Simulation summary

At the DD-r²SCANH with spin-orbit coupling level, Cu2ZnSiSe3S [Cm] shows a calculated band gap of 1.82 eV. At the r²SCAN+D4 level, Ga2AlTe3 [C2/m] shows a net magnetic moment of 0.00 μB/atom. According to Boltzmann equation in r²SCAN, with Ti's mass set to 118.7, Ruddlesden–Popper Sr3Ti2O7 [I4/mmm] (temperature: 300, mass of: Ti, mass: 118.7) has a mean lattice thermal conductivity at 300 K by the Boltzmann equation in r2SCAN, with one element's mass changed of 4.26 W/(m K), a lattice thermal conductivity in its best direction at 300 K by the Boltzmann equation in r2SCAN, with one element's mass changed of 5.01 W/(m K), a lattice thermal conductivity in its worst direction at 300 K by the Boltzmann equation in r2SCAN, with one element's mass changed of 2.75 W/(m K), a ratio of the best direction's lattice thermal conductivity to the worst's at 300 K by the Boltzmann equation in r2SCAN, with one element's mass changed of 1.82, a mean lattice thermal conductivity with one isotope of each element at 300 K by the Boltzmann equation in r2SCAN, with one element's mass changed of 4.27 W/(m K) and a mean width of the phonons, as a share of their frequency, at 300 K by the Boltzmann equation in r2SCAN, with one element's mass changed of 3.76 %. According to HSE, BaDy2S4 [Pnma] has a volume of 25.6 Å³/atom. At the r²SCAN level, TiGeO4 [P-421m] (temperature: 300) shows a lattice thermal conductivity in its best direction at 300 K by the Boltzmann equation in r2SCAN of 8.67 W/(m K), a mean lattice thermal conductivity with one isotope of each element at 300 K by the Boltzmann equation in r2SCAN of 8.47 W/(m K), a share of the heat-carrying phonons' scattering that is by four-phonon collisions at 300 K by the Boltzmann equation in r2SCAN of 12.9 %, a free path beyond which half of the heat is carried at 300 K by the Boltzmann equation in r2SCAN of 9.8 nm, a lattice thermal conductivity along a at 300 K by the Boltzmann equation in r2SCAN of 8.67 W/(m K) and a lattice thermal conductivity along b at 300 K by the Boltzmann equation in r2SCAN of 8.67 W/(m K). According to r²SCAN+rVV10, MgBe2Te3 [Cc] has a density of 4.57 g/cm³, an energy above competing phases of 45 meV/atom and a cohesive energy of 3.46 eV/atom. When InTe (Fm-3m) is measured, the volume is 29.22 Å³/atom (diffraction). At the r²SCAN+rVV10 level, InTe [Pm-3m] shows a volume of 28.1 Å³/atom. At the r²SCAN+rVV10 level, the (001) AgIn3P2Se2 surface [P-4m2] shows a surface energy of 0.32 J/m2. At the the Boltzmann equation for a metal (r²SCAN, scaled by Ziman's formula, with PBEsol's spin-orbit correction) level, Ta4NbC4 [I4/m] shows a phonon-limited resistivity at 77 K by Ziman's formula in r2SCAN, with any correction for spin-orbit coupling of 5.12 μΩ cm. At the r²SCAN level, schafarzikite-type MgSb2O4 shows a lattice thermal conductivity in its best direction at 300 K by the Boltzmann equation in r2SCAN of 6.24 W/(m K). According to r²SCAN, La2IrCu [P2_1/m] has a volume of 24.5 Å³/atom. According to GGA-PBEsol, Y5AsS4 [I4/m] has a logarithmic mean energy of the phonons that couple of 16.9 meV, a London penetration depth without defects of 41 nm, a coherence length without defects of 845 nm, a spread of the superconducting gap over the Fermi surface of 56 % and a product of λ and the phonons' mean square energy of 193 meV². According to r²SCAN, Zn2GeO4 [Pnma] has a lattice thermal conductivity in its best direction at 300 K by the Boltzmann equation in r2SCAN of 11.77 W/(m K). According to r²SCAN, Sc2Co3Cu [R-3m] has a formation energy of -0.27 eV/atom. When K2PbO3 (P63/mcm) is measured, the volume is 15.87 Å³/atom (diffraction). According to r²SCAN+rVV10, K2PbO3 [Cmc2_1] has a volume of 18.1 Å³/atom. At the linear response in r²SCAN level, NaZr3N4 [Pm-3m] (spin-orbit: if heavy) shows an electron-phonon coupling λ of 0.50.